Simulation summary

formula  space group  case  method  remark  result  experiment
SrYF5  No. 15  Vac_F defect, on the 8f position with (x, y, z) = (0.24, 0.46, 0.6)  DD-RSH-CAM  further charges may be stable  (+/0) defect level above the top of the valence band 10.38 eV; (+/0) defect level below the bottom of the conduction band 2.80 eV; (0/-) defect level above the top of the valence band 11.07 eV; (0/-) defect level below the bottom of the conduction band 2.11 eV  -
ordered Cd0.5Zn0.5Te  No. 122  Te_Zn defect  r2SCAN+rVV10 with HSE06 band edges  -  N_unpaired (q = +2) 0.00; N_unpaired (q = +1) 1; N_unpaired (q = 0) 0.00; N_unpaired (q = -1) 1; N_unpaired (q = -2) 0.00  -
β-Si3N4  No. 176  O_i–Mg_Si center  HSE06  Mg_Si–O_i(+1) can rearrange into a lower defect; Mg_Si–O_i can rearrange into a lower defect; shallow levels aren't counted  maximum stable charge 1 e  -
BaZn(CN2)2  Pbca  -  r²SCAN  -  volume per atom 15.3 A^3/atom  volume 15.29 Å³/atom (293 K, diffraction)
ordered Hg0.25Cd0.75Te(114) surface  No. 115  terminated by HgCd3Te4 over HgCd3Te4  r2SCAN+rVV10  -  perpendicular relaxation of the outermost tellurium atoms away from the slab's central plane 0.24 Å; perpendicular relaxation of the outermost cadmium atoms away from the slab's central plane -0.60 Å; perpendicular relaxation of the outermost mercury atoms away from the slab's central plane -0.61 Å  -
Ti4TaC4(001) surface  No. 87  terminated by Ti4TaC4 over Ti4TaC4  r²SCAN  -  perpendicular relaxation of the outermost carbon atoms away from the slab's central plane 0.07 Å; perpendicular relaxation of the outermost titanium atoms away from the slab's central plane -0.07 Å; perpendicular relaxation of the outermost tantalum atoms away from the slab's central plane -0.18 Å  -
MgGa2GeN4  No. 121  Ce_Mg defect, defect formation energy minimized over growth conditions  r2SCAN with HSE06 band edges  further charges may be stable  energy of formation for net charge +2 with the electron chemical potential at the VBM -1.21 eV; energy of formation for net charge +1 with the electron chemical potential at the VBM 0.41 eV  -
ZnH2Se2O8  P21/c  (011) surface, ending in O (out of H2O) over O, Se, 2 H (out of H2O) and 2 O, from the bulk band edges  r²SCAN  -  IP 8.94 eV  -
Sr2GeO4  No. 14  Ge_i defect, defect formation energy minimized over growth conditions  r2SCAN with HSE06 band edges  further charges may be stable  energy of formation for net charge +4 with the electron chemical potential at the VBM -7.00 eV; energy of formation for net charge +3 with the electron chemical potential at the VBM -4.11 eV; energy of formation for net charge +2 with the electron chemical potential at the VBM -2.16 eV; energy of formation for net charge +1 with the electron chemical potential at the VBM 1.79 eV; energy of formation for net charge 0 with the electron chemical potential at the VBM 4.54 eV; energy of formation for net charge -1 with the electron chemical potential at the VBM 9.06 eV  -
Fe2InO4(20-1) surface  No. 13  terminated by O over Fe, O, O, In, O, Fe and O, from the bulk band edges  HSE06  -  IP 4.67 eV  -
Ag2MgSnS4  No. 111  Vac_S× defect, in the sulfur-rich limit  r²SCAN  -  defect formation enthalpy ΔH_f 1.87 eV  -
KCuZrS3  No. 63  Al_Zr defect  r2SCAN with HSE06 band edges  -  (0/-) defect level above the top of the valence band 0.01 eV; (0/-) defect level below the bottom of the conduction band 1.48 eV  -
SrLaCuSe3(001) surface  No. 63  terminated by a half layer of SrCuSe over Se  r2SCAN+rVV10  -  specific surface energy 0.74 J m-2  -
ordered Ba0.25Sr0.75S(111) surface  No. 123  terminated by BaS over SrS, from the bulk band edges  HSE06  -  E_vac − E_CBM 1.73 eV  -
ZnS  No. 216  diffusion of sulfur-site chlorine via sulfur vacancies, zinc-blende, charge state +3  HSE06  The guest and the vacancy have formal charges of one sign, so they may repel, and be kept together only by the definition  3D migration barrier 1.52 eV; max. E_TS over solute jumps 0.68 eV  -
ScHf3C2S2  No. 156  Vac_S× defect, 1a position, fractional coordinates 0, 0, 0.65, sulfur-rich environment  r²SCAN  -  unrelaxed E_form 4.52 eV; change in total magnetization 0.0 μ_B  -